Simulation summary

| Crystal | Symmetry | System | Method | Remark | Mean atomic volume [Å3/atom] | expt. |
|---|---|---|---|---|---|---|
| Al2TaC2 | #71 | - | HISS | - | 11.7 | - |
| Sr2MgNbO6 | #12 | +3% biaxial strain in the (001) plane | DFT-r2SCAN | - | 13.3 | - |
| SrAu3Al2 | #191 | - | PBEsol+D3(BJ) | - | 19.2 | - |
| CoPt7 | #139 | -0.8% biaxial strain in the (001) plane | DFT-PBEsol | - | 14.4 | - |
| FeBi2F8 | C2/m | +0.5% biaxial strain in the (001) plane | r2SCAN+rVV10 | - | 14.4 | - |
| ScAg2InS4 | P2/m | - | DFT-r2SCAN | - | 23.2 | - |
| Y3AlN | #221 | - | PET-OMat-S (machine-learned potential) | - | 21.8 | - |
| BaSe2O | #113 | - | DFT-HSE06 | - | 26.4 | - |
| orthorhombic In2W3O12 | - | -1.5% biaxial strain in the (001) plane | DFT-PBEsol | - | 18.5 | unstrained In2W3O12 (Pbcn): volume 18.38 Å³/atom (diffraction) |
| Ag12In3Bi | Im-3m | -3.6% uniaxial strain along [001] | PET-OMAD-S (machine-learned potential) | - | 18.2 | - |
| Ca2MgCo2 | Immm | - | DFT-r2SCAN | doubtful: it relaxed to a cell whose proportions differ from the given one's by over 8% | 21.8 | - |
| TaW3Ni2 | Cmmm | - | DFT-PBEsol | - | 14.2 | - |
| AgCu4 | #84 | - | DFT-PBEsol | - | 12.5 | - |
| Ag8Ni | #139 | +3% biaxial strain in the (001) plane | MACE-MPA-0 (machine-learned potential) | - | 17.5 | - |
| Ni2AgCu5 | Pmm2 | -3% uniaxial strain along [100] | DFT-r2SCAN | - | 11.8 | - |
| MgHg3S4 | #160 | +4.5% biaxial strain in the (11-20) plane | DFT (LDA) | - | 25.0 | - |